Computed values

- Li2CN2 in I4/mmm, +3% biaxial strain in the (001) plane, other dimensions held: GGA-PBEsol effective mass of electrons 0.77 m_0
- zinc-blende ZnS in F-43m: GGA-PBE effective mass of electrons 0.17 m_0; vs experimental value: electron mass = 0.34 m_e (zincblende, average mass at zone centre)
- ordered Mg0.5Zn0.5Se in No. 156, -1% biaxial strain in the (0001) plane: revTPSS effective mass of electrons 0.15 m_0
- antifluorite disodium telluride: PBE+D3(BJ) effective mass of electrons 0.21 m_0
- NaInSe2 in No. 166: GGA-PBEsol effective mass of electrons 0.34 m_0
- zincblende zinc telluride, at 2 GPa: GGA-PBEsol effective mass of electrons 0.09 m_0; vs experimental value: ZnTe (F-43m) at ambient pressure: electron mass = 0.13 m_e
- zincblende gallium(III) phosphide, +1.5% biaxial strain in the (001) plane, other dimensions held: PBE+rVV10L (remark: doubtful: the k-points may have missed a band edge, or a crossing of bands) effective mass of electrons 0.09 m_0; vs experimental value: GaP (F-43m): electron mass = 0.25 m_e (n-type, cyclotron mass, B along [100], pulsed-field cyclotron resonance)
- sodium azide in No. 166, +3% uniaxial strain along [11-20], other dimensions held: GGA-PBEsol effective mass of electrons 1.46 m_0
- rocksalt calcium sulphide: GGA-PBE effective mass of electrons 0.42 m_0
- InYNAs in P3m1: GGA-PBEsol effective mass of electrons 0.14 m_0
- Ga2AlN3 in No. 119: optB88-vdW effective mass of electrons 0.20 m_0
- zincblende indium(III) phosphide in No. 216, at 6 GPa: r²SCAN effective mass of electrons 0.10 m_0; vs experimental value: InP (F-43m) at ambient pressure: electron mass = 0.08 m_e (300 K)
- w-boron nitride, at 2.5 GPa: r²SCAN effective mass of electrons 0.40 m_0
- GaAl2P2As in No. 156, +3% biaxial strain in the (0001) plane: GLLB-SC effective mass of electrons 0.16 m_0
- zincblende cuprous bromide: GFN1-xTB (tight binding) effective mass of electrons 0.32 m_0; vs experimental value: electron mass = 0.25 m_e (cubic (Td), single crystal)
- zinc-blende BP in F-43m, at 10 GPa: r²SCAN effective mass of electrons 0.30 m_0; vs experimental value: BP (zincblende, F-43m) at ambient pressure: electron mass = 0.67 m_e (300 K)